{"compound": "Li2MgRuSi", "space_group": "R3m", "method": "r2SCAN+rVV10", "net magnetization [μB/atom]": 0.00}
{"compound": "Sr14Al8Ge3", "space_group": "R-3", "method": "DFT (r2SCAN)", "net magnetization [μB/atom]": 0.00}
{"compound": "Zr5Al3C", "space_group": "P63/mcm", "method": "DFT (r2SCAN)", "net magnetization [μB/atom]": 0.00}
{"compound": "WIBr2", "space_group": "Cmcm", "method": "r2SCAN+U+rVV10", "net magnetization [μB/atom]": 0.00}
{"compound": "Lu4N2Se3", "space_group": "C2/m", "method": "rev-vdW-DF2", "net magnetization [μB/atom]": 0.00}
{"compound": "cubic perovskite strontium ferrate(IV)", "space_group": "Pm-3m", "measured": "saturation moment per atom = 0.7 μB (in a saturating field, 4 K, pulsed-field magnetization along [111])", "method": "r2SCAN+U", "net magnetization [μB/atom]": 0.80}
{"compound": "TlPbBr3", "space_group": "Cmcm", "method": "r2SCAN+rVV10", "net magnetization [μB/atom]": 0.00}
{"compound": "Zr2O3Te", "space_group": "P4/nmm", "method": "r2SCAN+rVV10", "net magnetization [μB/atom]": 0.00}
{"compound": "zirconium titanate", "space_group": "I-4m2", "method": "DFT (r2SCAN)", "net magnetization [μB/atom]": 0.00}
{"compound": "LiCa2FeN2", "space_group": "P42/mcm", "method": "DFT (r2SCAN)", "net magnetization [μB/atom]": 0.50}
{"compound": "sodium hydride", "space_group": "P63/mmc", "method": "DFT-PBE", "net magnetization [μB/atom]": 0.00}
{"compound": "RbSrBi", "space_group": "F-43m", "method": "DFT (r2SCAN)", "net magnetization [μB/atom]": 0.00}
{"compound": "MnHfF6", "space_group": "Fm-3m", "method": "DFT (r2SCAN)", "net magnetization [μB/atom]": 0.00}
{"compound": "manganese(II) chromate", "space_group": "Cmmm", "measured": "Mn0.5Cr0.5O2 (alloy, orthorhombically distorted rutile, CaCl2 type, Pnnm): saturation moment per atom = 0.107 μB", "method": "r2SCAN+U", "remark": "the magnetic order is undecided", "net magnetization [μB/atom]": 0.83}
{"compound": "C7H12N2Cl2", "space_group": "Cmcm", "method": "r2SCAN+D4", "net magnetization [μB/atom]": 0.00}
{"compound": "NaBiO2", "space_group": "Pm", "method": "r2SCAN+rVV10", "net magnetization [μB/atom]": 0.00}
{"compound": "KBaBiCl6", "space_group": "P-31c", "method": "r2SCAN+rVV10", "net magnetization [μB/atom]": 0.00}
{"compound": "AcI3", "space_group": "P63/m", "method": "r2SCAN+rVV10", "net magnetization [μB/atom]": 0.00}
{"compound": "AuCd4", "space_group": "Im-3m", "method": "DFT (r2SCAN)", "net magnetization [μB/atom]": 0.00}
{"compound": "La3Al", "space_group": "Cmcm", "method": "DFT-PBE", "net magnetization [μB/atom]": 0.00}
{"compound": "Mn3SbTe2", "space_group": "P63/mmc", "method": "DFT (r2SCAN)", "net magnetization [μB/atom]": 0.67}
{"compound": "NaScSe2", "space_group": "R-3m", "method": "HSEsol", "net magnetization [μB/atom]": 0.00}
{"compound": "Sr2MnReO6 double perovskite", "measured": "saturation moment per atom = 0.28 μB (double perovskite, 4.2 K, at 5 T)", "method": "r2SCAN+rVV10", "net magnetization [μB/atom]": 0.35}
{"compound": "Y2BrCl2", "space_group": "C2/m", "method": "r2SCAN+rVV10", "net magnetization [μB/atom]": 0.00}